DFT results

Compound & Symmetry & System & experiment & Theory & Result \\
\hline
15R-SiC & R3m & - & band gap = 2.99 eV (15R, 4.2 K) & GFN1-xTB (tight binding) & theoretical band gap 2.30 eV \\
hexagonal MgSc$_7$ & P-6m2 & (0001) plane strained biaxially by -2.4% & - & PET-OMat-S (machine-learned potential) & energy relative to the unstrained cell 8.933 meV/atom; mean in-plane stress, positive in tension -2.522 GPa \\
tetragonal Ti$_2$Pt$_2$GeSi & P-4m2 & (001) plane strained biaxially by +0.75% & - & B3LYP & theoretical band gap 2.01 eV \\
rhombohedral ZrSi$_4$C$_5$ & R3m & - & - & PET-OMAD-S (machine-learned potential) & elastic constant C11 376.8 GPa; elastic constant C12 99.19 GPa; elastic constant C13 77.91 GPa; elastic constant C33 426.1 GPa; elastic constant C44 -148.4 GPa \\
rhombohedral Sb$_2$Ga$_3$N$_5$ & R3m & - & - & PET-OMat-S (machine-learned potential) & lowest optical phonon at the zone centre (negative if imaginary) 13.40 cm⁻¹ \\
cubic Pr$_2$CoTiO$_6$ & Fm-3m & - & - & PBEsol & density of states at the Fermi level 2.008 states/eV per atom; largest spin moment on one atom 2.114 μB \\
monoclinic ordered Ge$_{0.125}$Si$_{0.875}$C & Pm & lattice fixed to that of SnSi$_7$C$_8$ & - & r2SCAN & static permittivity 10.3 \\
rhombohedral FeF$_3$ & - & - & volume = 12.98 Å³/atom (diffraction) & PBEsol & volume 13.1 Å³ per atom \\
In2BP3 & P3m1 & - & - & PET-OMAD-S (machine-learned potential) & shear modulus (Hill average) 30.91 GPa; Young's modulus (Hill average) 81.60 GPa; elastic constant C11 102.6 GPa; elastic constant C12 52.56 GPa; elastic constant C13 50.67 GPa; elastic constant C33 187.3 GPa \\
Ni₂AsBr & P-4m2, #115 & +3.6% strain along the [100] axis, no transverse cell relaxation & - & r2SCAN & energy relative to the unstrained cell 7.836 meV/atom; uniaxial stress, positive in tension 3.662 GPa \\
rhombohedral PtAl$_7$ & R-3m & - & - & PBE & density 4.901 g/cm³; mean distance to the nearest neighbour 2.745 Å; lattice constant a 2.924 Å; lattice constant c 52.72 Å; mean distance from the Pt site to its 12 nearest neighbours 2.775 Å \\
CaY2CrO6 & R-3 & at 12 GPa & - & PET-OMat-S (machine-learned potential) & volume 11.9 Å³ per atom \\
Sn3PbGe4Si4 & Cm & +1% uniaxial strain along [010], other dimensions held & - & rev-vdW-DF2 & density of states within about 0.4 eV of the Fermi level 0.067 states/eV per atom \\
orthorhombic CoNi$_2$Si$_6$ & Immm & (001) in-plane biaxial strain of +3%, no out-of-plane cell relaxation & - & PBEsol & mean distance to the nearest neighbour 2.340 Å; shortest distance from Si to its first shell of neighbours 2.327 Å; longest distance from Si to its first shell of neighbours 2.378 Å \\
PbFCl-type YOCl & - & lattice fixed to that of PrOCl & - & PBEsol & theoretical smallest direct gap 4.955 eV \\
monoclinic CoNi$_3$Si$_4$ & Pm & - & - & PBE & shortest distance from Co to its first shell of neighbours 2.265 Å; longest distance from Co to its first shell of neighbours 2.360 Å \\